Calculated properties

Ti2GaAl (Cmmm) / DFT-PBE / heat of formation -0.43 eV per atom
Ga4TeSe2S (P3m1), ordering with P3m1 symmetry, 12% of pairs unlike / r²SCAN+D4 (remark: doubtful: it includes the strain energy of another functional's geometry) / heat of formation -0.60 eV per atom
Mo2N (I41/amd) / SCAN (remark: doubtful: it includes the strain energy of another functional's geometry) / heat of formation -0.30 eV per atom [expt.: formation enthalpy -69.61 kJ/mol, or -0.2405 eV/atom (powder, 298 K, combustion calorimetry)]
cubic K2ReBr6 (Fm-3m) / DFT-PBE (remark: not the ground state) / heat of formation -1.07 eV per atom [expt.: formation enthalpy -1036 kJ/mol (single crystal, 298 K)]
MoReS4 (R3m) / DFT (LDA) (remark: doubtful: it includes the strain energy of another functional's geometry) / heat of formation -0.85 eV per atom
BST50 (P4/mmm) / DFT-PBE (remark: doubtful: it includes the strain energy of another functional's geometry) / heat of formation -3.11 eV per atom
MgSiO3 (C2/m) / DFT (r2SCAN) (remark: doubtful: it includes the strain energy of another functional's geometry) / heat of formation -2.86 eV per atom [expt.: MgSiO3 (Pbca): formation enthalpy -1546 kJ/mol (298 K)]
Mg5S4Se (I-4m2) / DFT-PBEsol / heat of formation -1.37 eV per atom
wurtzite SiGe (P63mc) / PW91 (remark: doubtful: it includes the strain energy of another functional's geometry) / heat of formation 0.04 eV per atom
V2PAsS6 (Cm) / PBE+D3(BJ) / heat of formation -0.57 eV per atom
Er4PrCo6Sn11 (Cmmm) / DFT-PBE / heat of formation -0.35 eV per atom
TaPbS2 (P63/mmc) / DFT-PBEsol (remark: doubtful: it includes the strain energy of another functional's geometry) / heat of formation -0.93 eV per atom
Ge7Sn (Cm) / DFT-PBEsol / heat of formation 0.02 eV per atom
WSiC2 (I-42d) / MACE-MPA-0 (machine-learned potential) / heat of formation 0.27 eV per atom
PbSnAsBi (R3m) / revPBE / heat of formation 0.13 eV per atom
ScYN2 (P4/mmm) / DFT (LDA) / heat of formation -2.11 eV per atom